Formula; Space group; System; Method; Volume [Å^3/atom]; experiment
HgPbSSe; P63mc, hexagonal; -; LDA; 30.3; -
Ga5Ti3; Pmmm, orthorhombic; -; HSE06; 15.5; -
Pt2AgGa; P4/mmm; -; PET-OMAD-S (machine-learned potential); 15.1; -
CsLiNaS4Ta; I-4, tetragonal; P = 3 GPa; SCAN0; 24.9; -
AsBa2; Fm-3m, cubic; -; HSE06; 40.1; AsBa2 (I4/mmm): volume 38.07 Å³/atom (diffraction)
Ca2S3Y; P-3m1, trigonal; -; r2SCAN+D3(BJ); 21.8; -
CuPt-ordered In0.5Al0.5P; R3m, rhombohedral; P = 6 GPa; rSCAN; 21.5; -
TiRu3; Pm-3m; -; MS-PBEl; 14.0; -